Crystal, Symmetry, System, lab value, Functional, Remark, Result
Ba2ZrTiO6, P4/mmm, -2% uniaxial strain along [110], -, HSEsol, -, theoretical direct band gap 3.792 eV
tetragonal Li2La2V3O10, I4/mmm, -, -, PBE+U, -, lattice constant a 3.917 angstrom; c 26.21 angstrom
Na4V3MnO8, P-1, -, -, PBE+U, -, maximum site-projected spin moment 3.900 Bohr magnetons
cubic NbO, Pm-3m, (001) plane strained biaxially by -1%, unstrained NbO (Pm-3m): volume = 12.44 Å³/atom (diffraction), r²SCAN, -, V/N 12.3 Å³ per atom
monoclinic FeTaO4, P2/c, -, -, LDA+U, -, magnetic moment per atom 0.83 μB per atom
Bi2Cr4O11, C2/m, -, -, PBE+U, -, V/N 11.9 Å³ per atom
trigonal HfZr2C3, P-3m1, -, -, LDA, doubtful: it includes the strain energy of another functional's geometry, formation energy from the elements -0.95 eV atom⁻¹
tetragonal Sr2TiVO6, P4/mmm, "under biaxial strain of +1.6% in the (100) plane, other dimensions fixed", -, GGA-PBE, -, mean nearest-neighbour distance 2.122 angstrom; distance from strontium to the closest atom in its first coordination shell 2.766 angstrom; longest Sr bond length in the first coordination shell 2.810 angstrom